compound & space group & system & functional & remark & result & measured \\
\hline
CsNa5H4F2 & Cmmm & - & r²SCAN & - & formation energy -1.03 eV per atom & - \\
tiemannite (mercury selenide) & - & +2% (110) biaxial strain & r²SCAN & - & wavenumber of the lowest-lying optical phonon at the Brillouin zone centre (negative if imaginary) 106.8 1/cm & - \\
Ag2CdSnTe4 & I-42m & - & PET-MAD-S 1.6+D3(BJ) (machine-learned potential) & - & elastic stiffness constant C44 15.27 GPa; Poisson's ratio (Hill) 0.394; longitudinal acoustic velocity (polycrystalline average) 3.081 km s⁻¹; polycrystalline shear wave velocity 1.289 km s⁻¹; θ_D from elastic constants 134.8 K & - \\
CuIn2AsS2 & I-4m2 & - & r2SCAN+D3(BJ)-ATM & - & volume per atom 23.3 Å3/atom & - \\
GaAl3As2Sb2 & P3m1 & - & DFT-LDA & - & wavenumber of the lowest-lying optical phonon at the Brillouin zone centre (negative if imaginary) 43.75 1/cm & - \\
scandium indium yttrium nitride (Sc4InYN6) & C2/m & - & r²SCAN & - & formation energy -1.74 eV per atom & - \\
gallium aluminum phosphide (GaAl4P5) & I-4m2 & - & GFN1-xTB (tight binding) & without LO-TO splitting & highest optical phonon frequency at Γ 420 1/cm & - \\
scandium hafnium nitride (Sc2HfN) & Immm & -1.2% (001) biaxial strain & GGA-PBEsol & - & mean density of states in a window of roughly ±0.2 eV centred on E_F 0.790 states/eV per atom; ⟨v_F⟩ 2.932 10⁵ m/s; E_strain 4.552 meV/atom; average in-plane stress (tensile positive) -3.581 GPa & - \\
Rb2CuAgZn2Se4 & C2/m & uniaxial strain ∥ [100]: -2.4% & WC & - & calculated lowest direct bandgap 1.620 eV & - \\
NbMo2Pt intermetallic & Ama2 & - & optB88-vdW & - & mean density of states in a window of roughly ±0.2 eV centred on E_F 1.204 states/eV per atom & - \\
IrRh2Te3S6 & C2/m & - & HISS & doubtful: the cell and its end members may not have kept one structure & excess enthalpy over a mechanical mixture of R-3m RhTeS2 and R-3m IrTeS2 0.475 meV/atom & - \\
barium cadmium phosphide (BaCd2P2) & P-3m1 & - & HSE & - & calculated bandgap energy 1.35 eV & band gap = 1.46 eV (powder, photoluminescence) \\
AgCuCdSiSe4 & I-4 & in the unit cell of AgCuCdGeSe4 & GGA-PBEsol & - & calculated bandgap energy 0.15 eV & - \\
barium titanium copper nitride (Ba2TiCuN) & P4/mmm & - & PBEsol+DMFT & - & maximum PM-phase persistent d-shell moment 1.059 Bohr magnetons; maximum instantaneous local moment of a d shell 1.738 Bohr magnetons; mass enhancement factor 2.118 & - \\
gold copper vanadium selenide (AuCu2VSe4) & P-42m & - & r2SCAN+SOC & - & effective mass of electrons 1.51 m_e & - \\
Zr2TiRh intermetallic & P4/mmm & - & r²SCAN & - & calculated bandgap energy 0.00 eV & - \\